Calculated properties

When InGaAlBAs3N (P1) is calculated with DFT (PBEsol), the volume is 17.9 Å³ per atom.
We ran HSE06 hybrid DFT on double perovskite Ba2YSbO6 (Fm-3m) and found that its volume is 14.9 Å³ per atom.
When CdPbGePAs (P1) is calculated with vdW-DF2, the volume is 29.1 Å³ per atom.
We ran HSE06 hybrid DFT on MoPdGeSi (Pmn21) and found that its volume is 15.0 Å³ per atom.
We ran DFT-LDA on Si2SeS3 (P21) and found that its volume is 22.5 Å³ per atom.
When ZrPt2Cu (I4/mmm) is calculated with vdW-DF3-opt2, the volume is 15.6 Å³ per atom.
We ran TM on CrSe (P63/mmc) and found that its volume is 17.9 Å³ per atom. In experiments on it, the volume is 17.97 Å³/atom (diffraction).
When CdGdPtGe2 (F222) is calculated with HSE06 hybrid DFT, the volume is 19.6 Å³ per atom.
We ran r2SCAN meta-GGA on Mg4SSe3 (Pm-3m) (uniaxial strain ε = +0.8% along [110]) and found that its volume is 19.8 Å³ per atom.
When ZnC4H4Se3S (P1) is calculated with r2SCAN meta-GGA, the volume is 18.3 Å³ per atom.
When Na2ThBr5Cl (Cm) is calculated with HSE06+D3(BJ), the volume is 30.9 Å³ per atom.
We ran SCAN+rVV10 on Bi2Te2S (C2/m) and found that its volume is 31.6 Å³ per atom. In the lab, Bi2Te2S (R-3m) shows a volume of 32.29 Å³/atom (diffraction).
We ran DFT-LDA on Sc3Al2N5 (I4/mmm) and found that its volume is 9.9 Å³ per atom.
When CdS (P63mc) is calculated with DFT (PBEsol), the volume is 24.7 Å³ per atom. As measured, CdS (F-43m) has a volume of 24.81 Å³/atom (diffraction).
When MgYAg2 (Fm-3m) is calculated with LAK, the volume is 22.4 Å³ per atom.
When PdAuCuZn (Pmmm) is calculated with r2SCAN meta-GGA, the volume is 14.2 Å³ per atom.
When C54 NbSi2 (Fddd) is calculated with AM05, the volume is 14.3 Å³ per atom. As measured, NbSi2 (P6222) has a volume of 14.60 Å³/atom (diffraction).
We ran HSE06 hybrid DFT on NaBaSrO6I (F-43m) and found that its volume is 14.0 Å³ per atom.
We ran vdW-DF3-opt1 on YBiOS2 (Ima2) and found that its volume is 20.2 Å³ per atom.
We ran HISS on TiAgZnSn (P4mm) and found that its volume is 18.0 Å³ per atom.
When VRuFe4 (F-43m) is calculated with MACE-MPA-0 (machine-learned potential), the volume is 12.1 Å³ per atom.
We ran DFT-LDA on B2Cl3I3 (Pm) and found that its volume is 30.2 Å³ per atom.
We ran MACE-MPA-0 (machine-learned potential) on YZrPd2Sb2 (P-3m1) and found that its volume is 21.5 Å³ per atom.
When Pd5Sn (R32) is calculated with optB88-vdW, the volume is 16.0 Å³ per atom.